Computed values

Q: What does r²SCAN give for monoclinic yttrium niobium oxide (Y<sub>5</sub>Nb<sub>2</sub>O<sub>12</sub>) (C2/m) ((001) in-plane biaxial strain of +2%)?
A: The electronic density of states near the Fermi level (within about 0.4 eV) is 0.089 states/eV per atom, the ΔE vs. the undeformed cell is 9.294 meV per atom and the average in-plane normal stress (+ tensile, − compressive) is 5.637 GPa.

Experimentally, C16H4Cl4N4 (P-1) has a volume of 12.89 Å³/atom (296 K, diffraction).
Task: estimate the r2SCAN+D3(BJ)-ATM result for triclinic C<sub>16</sub>H<sub>4</sub>Cl<sub>4</sub>N<sub>4</sub> (P-1).
Answer: volume per atom 12.7 Å^3/atom

Task: estimate the GGA-PBEsol result for NaLiSnTeO6 (R3).
Answer: formation energy per atom -1.64 eV atom⁻¹

Q: What does vdW-DF-cx give for ZrTi2WC4 (C2/m)?
A: The electronic density of states near the Fermi level (within about 0.2 eV) is 0.317 states/eV per atom.

Q: What does LAK give for cubic perovskite CsCaH<sub>3</sub>?
A: The volume per atom is 19.6 Å^3/atom.

Q: What does SOGGA give for monoclinic barium lead silver oxide (BaPb<sub>2</sub>Ag<sub>3</sub>O<sub>6</sub>) (C2/m)?
A: The volume per atom is 15.5 Å^3/atom.

Q: What does DFT-LDA give for monoclinic SeTe (C2/m)?
A: The electronic density of states near the Fermi level (within about 0.2 eV) is 0.303 states/eV per atom and the average band velocity magnitude at E<sub>F</sub> is 7.810 10⁵ m/s.

Task: estimate the BLYP result for hexagonal tungsten gallium carbide (W<sub>2</sub>GaC) (P6<sub>3</sub>/mmc).
Answer: electronic density of states near the Fermi level (within about 0.2 eV) 0.581 states/eV per atom

Task: estimate the PET-OMat-S+D3(BJ) (machine-learned potential) result for monoclinic indium gallium aluminum antimonide (In<sub>2</sub>Ga<sub>2</sub>AlSb<sub>5</sub>) (C2).
Answer: compression modulus 46 GPa

When unstrained CdS (wurtzite, zincblende) is measured, the band gap is 2.42 eV (300 K, direct).
Q: What does GGA-PBEsol give for rhombohedral cadmium sulfide (CdS) (R3m) (-3% axial strain in the [1-100] direction)?
A: The calculated band gap is 0.98 eV.

Q: What does GGA-PBEsol give for orthorhombic nickel silicide (Ni<sub>5</sub>Si) (Cmmm) ((100)-layered antiferromagnetic order)?
A: The magnetic moment is 0.00 μB per atom.

Q: What does r²SCAN give for trigonal Mg<sub>3</sub>Hg<sub>3</sub>Se<sub>5</sub>Te (P3m1)?
A: The volume per atom is 28.9 Å^3/atom.

Q: What does rev-vdW-DF2 give for monoclinic ZrSn<sub>2</sub>S<sub>4</sub>Se<sub>2</sub> (Cm)?
A: The volume per atom is 24.3 Å^3/atom.

Task: estimate the PET-OMAD-S (machine-learned potential) result for tetragonal B<sub>5</sub>PN<sub>2</sub>Sb<sub>2</sub> (I-4m2).
Answer: frequency of the lowest Γ-point optical mode (negative values denote imaginary frequencies) 70.37 cm⁻¹

Task: estimate the r²SCAN result for trigonal titanium yttrium nitride (Ti<sub>6</sub>Y<sub>2</sub>N) (P-3m1) (at a pressure of 3 GPa).
Answer: ΔV/V<sub>0</sub> -3.423 %

Q: What does SevenNet-0 (machine-learned potential) give for hexagonal Ir-Cu compound IrCu<sub>7</sub> (P-6m2)?
A: The VRH shear modulus G is 28.03 GPa, the Young's modulus (Voigt–Reuss–Hill average) is 78.31 GPa, the C11 is 186.0 GPa, the C12 is 121.1 GPa, the C13 is 66.64 GPa and the C33 is 257.2 GPa.